| Crystal | Space group | System | Method | Cell volume per atom [Å³/atom] | expt. |
|---|---|---|---|---|---|
| titanium | #229 | - | r²SCAN | 17.3 | volume = 17.68 Å³/atom (298 K, diffraction) |
| CCrSiTi | #160 | -3% [0001] uniaxial strain | r²SCAN | 11.8 | - |
| silicon(IV) oxide | #46 | - | non-SCC DFTB (tight binding) | 16.8 | SiO2 (P3221): volume = 13.03 Å³/atom (diffraction) |
| InGaSe2 | P4/mmm | - | SevenNet-l3i5 (machine-learned potential) | 24.1 | - |
| LiPt6Zn | P4/mmm | - | PET-OMAD-S (machine-learned potential) | 14.2 | - |
| CuGdInO$_{4}$ | #107 | - | GGA-PBEsol | 12.0 | - |
| Cu$_{7}$Zn | #10 | - | GGA-PBEsol | 11.6 | - |
| Al$_{4}$CoPt | #123 | - | GGA-PBEsol | 16.0 | - |
| CO$_{8}$Si$_{2}$Sn | #65 | - | GGA-PBE | 9.3 | - |
| orthorhombic zinc tin nitride | #33 | - | PET-OMat-S (machine-learned potential) | 13.9 | - |
| TaZn$_{2}$ | #65 | +1.6% [001] uniaxial strain | PET-OMat-S (machine-learned potential) | 15.8 | - |
| spinel Y2CdS4 | Fd-3m | - | optB88-vdW | 25.6 | - |